With r2SCAN+D3(BJ)-ATM, we obtain for Nb3Ir4Zn in P4/mmm a volume per atom of 15 A^3/atom.

In the lab, undoped Y2O3 (Ia-3) shows a band gap of 5.5 eV. Calculations on Cd(Y) (site 1 of 3) in monoclinic yttrium oxide in C2/m, monoclinic (substituted fraction x = 1/18) with DD-r2SCANH yield a theoretical widest band gap in the vicinity of the Fermi level of 5.000 eV, a theoretical energy gap between occupied and unoccupied states of 1.149 eV, a net spin magnetic moment per cell of 1 μ_B and a highest spin magnetic moment among all atomic sites of 0.391 μ_B.

Calculations on GaAlHgSe2Te2 in C2, monoclinic with HSE06 hybrid DFT yield a volume per atom of 30 A^3/atom.

With DFT-LDA, we obtain for ordered Ga0.8Al0.2Sb (100) in I-4m2, tetragonal (film thickness 8.7 Å) (remark: doubtful: it includes the strain energy of another functional's geometry) a γ_surf of 0.7 J m⁻².

With sX-LDA, we obtain for the (010) surface of Pb3S2Se in C2/c (19.0 Å film) a theoretical direct band gap of 0.344 eV.

With DFT (PBEsol), we obtain for Ga2Co2Sr (100) in P4/nmm, tetragonal (film thickness 10.4 Å) a magnetic moment of 0.1 μB per atom.

Calculations on the (100) surface of ZnGaSnSb3 in Imm2 (8.8 Å film) with r2SCAN meta-GGA yield a N(E) within ~0.2 eV of EF of 0.231 states/eV per atom.

With HSE06+D3(BJ), we obtain for B substituting for Te (3-fold site) in In3Te4 in R-3m (1 in 16) an energy of substitution of 3.8 eV.

Calculations on Hf(Bi) (site 2 of 2) in ordered BiOCl0.5Br0.5 in P4mm, tetragonal (substituted fraction x = 1/8) with PBE0 yield a theoretical widest band gap in the vicinity of the Fermi level of 3.516 eV and a theoretical energy gap between occupied and unoccupied states of 0.000 eV.

With DFT (PBEsol), we obtain for a slab model of the (101) surface of GaPtSi (approximately 10 Å thick, indexed in the ordered unit cell, with In on the outermost Ga sites) a work function φ of 4.5 eV.

Calculations on Ga3La3Ge (010) in Imm2, orthorhombic (film thickness 11.1 Å) with DFT (PBEsol) yield a N(E) within ~0.2 eV of EF of 0.830 states/eV per atom.

With DFT (PBEsol), we obtain for Ni2Mn3 (110) in P4/mmm, tetragonal (film thickness 7.8 Å) (remark: doubtful) a γ_surf of 2.2 J m⁻².

Calculations on Rh5Sc6Ge in Immm, orthorhombic with HSE03 yield a N(E) within ~0.4 eV of EF of 0.373 states/eV per atom.

With SevenNet-l3i5 (machine-learned potential), we obtain for Nb(Ta) in WTaS4 in Pmmn, orthorhombic (substituted fraction x = 1/4) (remark: doubtful: it includes the strain energy of another functional's geometry) an energy of substitution of 0.1 eV.

Calculations on Co5Fe4 in I4/mmm, tetragonal with DFT (PBEsol) yield a N(E) within ~0.4 eV of EF of 0.927 states/eV per atom, a spin polarisation near the Fermi level of -61.31 % and a highest spin magnetic moment among all atomic sites of 2.634 μ_B.

When undoped BaSi2 (Pnma) is measured, the band gap is 1.24 eV (diffuse reflectance). With TASK, we obtain for Na(Si) (site 2 of 3) in orthorhombic barium disilicide (substituted fraction x = 1/16) (remark: doubtful) a theoretical widest band gap in the vicinity of the Fermi level of 0.422 eV.